Formula & Space group & Case & expt. & Method & Remark & Result \\
\hline
CeRh2B2C & I4/mmm & (100) face, 3.8 Å thin film & - & DFT (r2SCAN) & - & surface energy 2.06 J/m² \\
Ca3PdIn3Sn2 & P-62m & (10-10) face, 6.5 Å thin film & - & r²SCAN+D3(BJ)-ATM & - & work function 3.73 eV \\
LiCoC4O4 & P-43m & boron-on-carbon substitution, dopant: B, 12.5% & - & PBEsol+DMFT & - & largest lasting moment of a d shell in the paramagnet 0.371 μB; largest instantaneous moment of a d shell 1.321 μB \\
Ru2Rh2Co5Pt & C2/m & - & - & DFT (PBEsol) & - & computed band gap 0.00 eV \\
CoPt3 & Pm-3m & - & volume 14.06 Å³/atom (diffraction) & PET-OMat-S (machine-learned potential) & - & volume 14.6 Å³ per atom \\
Ag3Au3Cu & Imm2 & - & - & EAM (force field) & - & shear modulus (Hill average) 35.60 GPa; Young's modulus (Hill average) 98.63 GPa; highest zone-centre vibration of the computed cell 167.6 cm⁻¹; Poisson's ratio (Hill average) 0.385; longitudinal speed of sound in a polycrystal 3.646 km/s; transverse speed of sound in a polycrystal 1.575 km/s \\
MgGa3 & Pm-3m & (111) face, 4.8 Å thin film & - & hybrid DFT (HSE06) & doubtful: it includes the strain energy of another functional's geometry & surface energy 0.53 J/m² \\
Ta3Nb2CrC6 & P3m1 & nickel-on-chromium substitution, sublattice concentration 1/4 & - & DFT (r2SCAN) & doubtful & net spin moment of the cell 8.295 μB \\
TaCuZn2 & P4mm & mercury-on-zinc substitution (next to 4 Ta and 8 Zn), sublattice concentration 1/16 & - & DFT (PBEsol) & - & substitution energy 0.55 eV \\
MoO2Cl2 & Cc & 2D sheet, layer number N = 1 & - & rVV10 & - & mean electron effective mass 1.03 electron masses \\
Mg2GaAl3O8 & R3m & fluorine-on-oxygen substitution (next to 3 Al and 1 Mg), sublattice concentration 1/32 & - & SevenNet-l3i5 (machine-learned potential) & - & substitution energy 0.48 eV \\
RhCu4Al5 & P4/m & - & - & DFT (PBEsol) & - & bulk modulus 148 GPa \\